Computed values

formula & space group & case & measured & method & remark & result \\
\hline
HfSi & P63/mmc & at 6 GPa & - & DFT-PBE & doubtful: the k-mesh, or the interpolation on it, may be too coarse & density of states N(E) averaged over approximately E_F ± 0.2 eV 0.343 states/eV per atom; mean carrier speed at the Fermi energy 4.533 10⁵ m/s \\
delafossite PdCoO2 & R-3m, #166 & - & a = 2.831, c = 17.746 Å (delafossite 3R, hexagonal setting, powder X-ray diffraction) & DFT-PBE & - & a 2.861 angstrom; lattice parameter c 17.83 angstrom; density ρ 7.776 g/cm^3; mean nearest-neighbor separation 1.936 angstrom; min. O–1NN distance 1.912 angstrom; maximum distance from O to its first-shell neighbors 2.010 angstrom \\